DFT results

Cd3BeTe4 (space group Amm2, no. 38) by DFT-PBEsol (remark: without LO-TO splitting) -> maximum zone-center phonon frequency (no LO-TO splitting) 405 cm-1
LiRbTeCl6 (space group P312, no. 149) by PET-MAD-S 1.6 (machine-learned potential) -> cell volume per atom 31.3 Å³/atom
titanite-type CaGe2O5 (space group C2/c), -2% biaxial strain in the (001) plane by DFT-PBEsol -> elastic strain energy 7.456 meV per atom, average in-plane normal stress (+ tensile, − compressive) -5.382 GPa
rubidium tellurate (Rb2TeO4) (space group I-42m, no. 121) by DFT-r2SCAN -> cell volume per atom 29.5 Å³/atom
Li3RuLa2 (space group R-3m, no. 166) by DFT-HSE06 -> density of states within about 0.2 eV of the Fermi energy 0.348 states/eV per atom
Al2InB2As5 (space group R3m, no. 160), +2.25% shear strain between [11-20] and [0001] by DFT-PBEsol -> calculated energy band gap 0.00 eV
PbGeS2Se2 (space group C2/m, no. 12) by rVV10 -> average Pb-site bond length (6 nearest neighbors) 2.854 Å
V2TaSiC4 (space group P3m1, no. 156), +2% biaxial strain in the (10-10) plane by DFT-HSE06 -> density of states within about 0.2 eV of the Fermi energy 0.426 states/eV per atom, elastic strain energy 11.35 meV per atom, average in-plane normal stress (+ tensile, − compressive) 7.672 GPa
K2GeAs2 (space group Ibam, no. 72) by DFT-HSE06 -> mass density 3.200 g/cc, mean nearest-neighbor separation 2.843 Å, unit-cell edge length a 7.064 Å, lattice parameter b 13.40 Å, c 6.594 Å, average bond length from K to its 10 closest atoms 3.611 Å; vs experimental value: a = 7.028, b = 13.292, c = 6.548 Å (diffraction, on the paper's own axes)
AlAuNiZr (space group P-6m2, no. 187) by r2SCAN+rVV10 -> cell volume per atom 16.3 Å³/atom
CsCl-type MnRh, on the lattice of RhGa by DFT-HSE06 -> total magnetic moment per atom 2.26 μB/atom
CaIrSi3 (space group I4mm) by SevenNet-0 (machine-learned potential) -> frequency of the lowest Γ-point optical mode (negative values denote imaginary frequencies) 77.99 cm-1
AlGa3PAs3 (space group R3m, no. 160), -2.4% biaxial strain in the (11-20) plane by DFT-PBEsol (remark: without LO-TO splitting) -> maximum zone-center phonon frequency (no LO-TO splitting) 393 cm-1
Mo3V (space group Immm, no. 71) by PET-MAD-S 1.6 (machine-learned potential) -> cell volume per atom 15.1 Å³/atom
In2Rh (space group I4/mcm, no. 140) by r2SCAN+rVV10 -> E_form -0.41 eV/atom
kesterite CuLi2PS4 by PET-OMAD-S (machine-learned potential) -> E_form -0.75 eV/atom